Simulation summary

Crystal, Space group, Functional, Result, measured
Nd10OSe14, I41/acd, r2SCAN+D4, lattice constant a 15.674 Å; lattice constant c 20.727 Å, "a = 15.598, c = 20.629 Å (293 K, diffraction)"
Sn4As3, R-3m, vdW-DF2, lattice constant a 4.320 Å; lattice constant c 39.584 Å, "a = 4.09, c = 36.06 Å (laitakarite type)"
Cr, Im-3m, r²SCAN, lattice constant a 2.963 Å, "a = 2.886 Å (body-centered cubic, paramagnetic, 333 K, quoted from literature)"
LaCu2, P6/mmm, vdW-DF-cx, lattice constant a 4.289 Å; lattice constant c 3.764 Å, "a = 4.345, c = 3.819 Å (diffraction)"